| Formula | Space group | Case | Functional | Remark | Result | lab value |
|---|---|---|---|---|---|---|
| CoPtNi intermetallic | Imm2 | - | GGA-PBE | - | net moment 0.97 μB per atom | - |
| Hf1 Mo1 Se1 Te3 | P3m1 | - | GGA-PBE | - | density of states within about 0.2 eV of the Fermi level 0.294 states/eV per atom | - |
| tungsten rhenium sulfide WReS4 | P-6m2 | under 2 GPa pressure | rev-vdW-DF2 | - | lattice constant a 3.145 Å; lattice constant c 11.97 Å; density 8.069 g/cm³; mean distance to the nearest neighbour 2.407 Å; shortest distance from W to its first shell of neighbours 2.410 Å; longest distance from W to its first shell of neighbours 2.410 Å | - |
| β-Li3VO4 | - | under 12 GPa pressure | GGA-PBEsol | - | lattice constant a 6.395 Å; lattice constant b 5.464 Å; lattice constant c 4.007 Å; density 3.220 g/cm³; mean distance to the nearest neighbour 1.777 Å; shortest distance from V to its first shell of neighbours 1.715 Å | Li3VO4 (Pmn21): a = 6.326, b = 5.446, c = 4.947 Å (diffraction, on the paper's own axes) |
| potassium palladium fluoride K2PdF6 | Fm-3m | - | GGA-PBEsol | without LO-TO splitting | top optical phonon 600 cm⁻¹ | - |
| In2AlNAs2 | Imm2 | +2.4% shear strain between [001] and [010] | r²SCAN | - | density of states within about 0.2 eV of the Fermi level 0.047 states/eV per atom; energy relative to the unstrained cell 1.670 meV/atom; shear stress 1.044 GPa | - |
| rock-salt ZnO | - | - | SevenNet-l3i5+D3(BJ) (machine-learned potential) | - | bulk modulus 179 GPa | bulk modulus 202.5 GPa (powder, 300 K, high-pressure X-ray diffraction) |
| Cd1 S1 Te3 Zn3 | Pm | - | PET-OMat-S (machine-learned potential) | without LO-TO splitting | top optical phonon 277 cm⁻¹ | - |